Calculations on Ti2Fe3Ga (space group P63/mmc) with DFT (PBE) (remark: doubtful) yield a volume of 13.3 Å³/atom.
With DFT-LDA, we obtain for ScIn2Cu3O6 (space group C2/m) a volume of 13.1 Å³/atom.
Calculations on diaboleite (H₄Pb₂CuO₄Cl₂) with SevenNet-0 (machine-learned potential) yield a volume of 15.3 Å³/atom. Experiment gives it a volume of 14.63 Å³/atom (diffraction).
Calculations on NaCl-type MgSe with r2SCAN+D3(BJ) yield a volume of 20.0 Å³/atom.
With DFT (PBE), we obtain for monoclinic Sn₃Si₂GeO₁₂ (space group P2, No. 3) a volume of 14.9 Å³/atom.
Calculations on Si with rSCAN yield a volume of 20.1 Å³/atom. When it is measured, the volume is 20.02 Å³/atom (298 K, diffraction).
With PBE+D4, we obtain for orthorhombic ordered Ga₀.₂₅Al₀.₇₅P₀.₂₅As₀.₇₅ (space group Amm2, No. 38) a volume of 22.2 Å³/atom.
With EAM (force field), we obtain for L10 AuCu (space group P4/mmm, No. 123) a volume of 14.4 Å³/atom. In the lab, it shows a volume of 14.39 Å³/atom (diffraction).
With PET-OMat-S (machine-learned potential), we obtain for BiFeO3 (space group R3c) (remark: not the ground state) a volume of 12.9 Å³/atom. Measurements on it find a volume of 12.46 Å³/atom (298 K, diffraction).
Calculations on YLuB4C4 (space group P4/m) with DFT-LDA yield a volume of 9.5 Å³/atom.
With DFT (PBEsol), we obtain for monoclinic LaYAg₂W₄O₁₆ (space group C2, No. 5) a volume of 13.0 Å³/atom.
Calculations on monoclinic ordered BiSbSe₀.₅Te₂.₅ (space group Cm, No. 8) with SevenNet-l3i5+D3(BJ) (machine-learned potential) yield a volume of 31.8 Å³/atom.
Calculations on orthorhombic GaBP₂ (space group Pmc2₁, No. 26) with DFT (PBE) yield a volume of 15.8 Å³/atom.
With r2SCAN meta-GGA, we obtain for CsCl-type AgLi (space group Pm-3m) a volume of 15.3 Å³/atom. As measured, it has a volume of 15.90 Å³/atom (diffraction).
With MACE-MPA-0 (machine-learned potential), we obtain for rhombohedral NiAl (space group R3̄m, No. 166) a volume of 12.5 Å³/atom. In the lab, NiAl (Pm-3m) shows a volume of 11.96 Å³/atom (diffraction).
With DFT-LDA, we obtain for rhombohedral Bi₂Te₂S (space group R3̄m, No. 166) a volume of 29.9 Å³/atom. In experiments on it, the volume is 32.48 Å³/atom (diffraction).